Computed values

Mg2Zn4S5Te (space group No. 143) was studied in DFT-r2SCAN, where its volume equals 22.0 Å³ per atom. Within DFT-HSE06, Li2CdGeS2Te2 (space group No. 42) is found to have a volume of 25.8 Å³ per atom. Within rVV10, SnBiTe3 (space group No. 148) is found to have a volume of 36.8 Å³ per atom. CSi2Ge2 (space group No. 8) was studied in HSE12s, where its volume equals 16.6 Å³ per atom. When HfNBr (Pmmn) is measured, the volume is 21.12 Å³/atom (diffraction). beta-HfNBr (space group No. 166) was studied in rVV10, where its volume equals 18.8 Å³ per atom. Within DFT-PBEsol, In3Zn (space group No. 221) is found to have a volume of 22.8 Å³ per atom. When BaSnO3 (Pm-3m) is measured, the volume is 13.87 Å³/atom (diffraction). Within HSEsol, BaSnO3 (space group No. 74) is found to have a volume of 13.7 Å³ per atom. ordered Si0.5Ge0.5 (space group No. 194) was studied in WC, where its volume equals 17.8 Å³ per atom. In experiments on GeO2 (P42/mnm), the volume is 9.23 Å³/atom (diffraction). Within DFT-HSE06, fluorite-type GeO2 is found to have a volume of 8.8 Å³ per atom. KNa2Au3SbP (space group No. 160) ((0001) biaxial strain, ε = +1.6%) was studied in r2SCAN+rVV10, where its volume equals 24.8 Å³ per atom. Hf2ZrNbN4 (space group No. 156) was studied in MACE-MPA-0 (machine-learned potential), where its volume equals 11.5 Å³ per atom. Within MEAM (force field), MoPd4 (space group No. 166) ((0001) biaxial strain, ε = +1.5%) is found to have a volume of 15.1 Å³ per atom. SbTe (space group I4/mmm) was studied in DFT (LDA), where its volume equals 30.6 Å³ per atom. Within DFT-PBEsol, AlIn2N3 (space group No. 44) is found to have a volume of 13.6 Å³ per atom. Within DFT-PBEsol, Pt6Si3Ge (space group C2/m) is found to have a volume of 15.2 Å³ per atom. As measured, unstrained Fe3Ga (Pm-3m) has a volume of 12.67 Å³/atom (diffraction). L12 Fe3Ga (space group No. 221) ((001) biaxial strain, ε = +2%) was studied in DFT-r2SCAN, where its volume equals 12.1 Å³ per atom.